In experiments on Sr2VO4 (I4/mmm), the band gap is 0.2 eV (film, optical conductivity).
Task: estimate the PBEsol result for alpha-Sr2VO4 (I4/mmm) (+1.5% biaxial strain in the (001) plane, other dimensions held).
Answer: computed bandgap 0.0 eV

Task: estimate the GW (G0W0@PBEsol) result for Ca2B2SiO7 (P-421m) (+1% uniaxial strain along [100]).
Answer: computed bandgap 8.2 eV

Q: What does mTASK give for monoclinic Ca3Se2S (Pm)?
A: The computed bandgap is 4.7 eV.

In experiments on Zr5Ge3 (P63/mcm), the band gap is 0 eV (metallic, no gap).
Q: What does MS1 give for hexagonal Zr5Ge3 (P63/mcm)?
A: The computed bandgap is 0.0 eV.

Task: estimate the HSE06 result for rhombohedral Co3Pt2Al3 (R-3m).
Answer: computed bandgap 0.0 eV

Task: estimate the HSE06 result for monoclinic Sn3Si3N8 (C2) (uniaxially strained by +1.5% along [001]).
Answer: computed bandgap 2.8 eV

Q: What does optB88-vdW give for cubic HfAuNi4 (F-43m)?
A: The computed bandgap is 0.0 eV.

Task: estimate the LDA result for hexagonal MgHf2B6 (P6/mmm) (in the unit cell of MgTi2B6).
Answer: computed bandgap 0.0 eV

Q: What does HSE03 give for orthorhombic Sr2InBi5 (Cmmm)?
A: The computed bandgap is 0.0 eV.

Q: What does rev-vdW-DF2 give for trigonal Cd3SiS2F6 (P-3m1)?
A: The computed bandgap is 2.7 eV.

Task: estimate the SCAN result for tetragonal CrPt2In (P4/mmm) (ε_biax = +2.4% in the (001) plane).
Answer: computed bandgap 0.0 eV

Task: estimate the optB88-vdW result for trigonal Sn3S2Te (P-3m1).
Answer: computed bandgap 0.0 eV

Task: estimate the LDA result for C15 PuNi2.
Answer: computed bandgap 0.0 eV

Q: What does TPSS give for trigonal Ge3S4Te2 (P-3m1)?
A: The computed bandgap is 0.0 eV.

Q: What does PBEsol+DMFT give for trigonal TaFeAgO6 (P312)?
A: The computed bandgap is 0.0 eV.

Q: What does HSE06 give for cubic CaNbO3?
A: The computed bandgap is 0.0 eV.

Task: estimate the GW (G0W0@LDA) result for trigonal Al3P2As (P3m1) (at a pressure of 1 GPa).
Answer: computed bandgap 1.8 eV

Task: estimate the OFR2 result for orthorhombic MoCu (Pmma) (in the unit cell of MoIr).
Answer: computed bandgap 0.0 eV

Task: estimate the LDA result for tetragonal Cu2CoTiSe4 (I-42m).
Answer: computed bandgap 0.0 eV

Q: What does HSE06 give for monoclinic WAlO4 (C2/m)?
A: The computed bandgap is 2.4 eV.

Task: estimate the evGW@r2SCAN result for Cu2HgSiSSe3 (Cm).
Answer: computed bandgap 0.6 eV

Task: estimate the HSE06+D3(BJ) result for monoclinic C20H8N2S4 (P21) (at a pressure of 1.5 GPa).
Answer: computed bandgap 2.4 eV

Q: What does HSE06 give for monoclinic Ba4PbSeI2 (P2/m)?
A: The computed bandgap is 0.2 eV.

Q: What does PBEsol give for B2 RuGa (ε_biax = +1.5% in the (001) plane)?
A: The computed bandgap is 0.0 eV.